Benchmark for Cs2NaGdCl6 (Fm-3m)

### Lattice constant a
| source | value | notes |
|---|---|---|
| experiment | 10.792 Å | X-ray powder diffraction |
| experiment | 10.792 Å | elpasolite (cubic K2NaAlF6 type), powder X-ray diffraction |
| PBE+U | 10.97 Å | calculated |

### Formation energy
| source | value | notes |
|---|---|---|
| experiment | -2380 kJ/mol, or -2.467 eV/atom | formation enthalpy, ideal cryolite (elpasolite), cubic, single crystal, 298 K, solution calorimetry with thermochemical cycle |
| r2SCAN meta-GGA | -2.455 eV/atom | calculated |
| GGA-PBE | -2.184 eV/atom | calculated |
| r2SCAN+rVV10 | -2.518 eV/atom | calculated |
| PBE+U | -2.529 eV/atom | calculated |

### Density
| source | value | notes |
|---|---|---|
| experiment | 3.52 g/cm³ | - |
| r2SCAN+rVV10 | 3.58 g/cm³ | calculated |
| GGA-PBE | 3.32 g/cm³ | calculated |
| r2SCAN meta-GGA | 3.47 g/cm³ | calculated |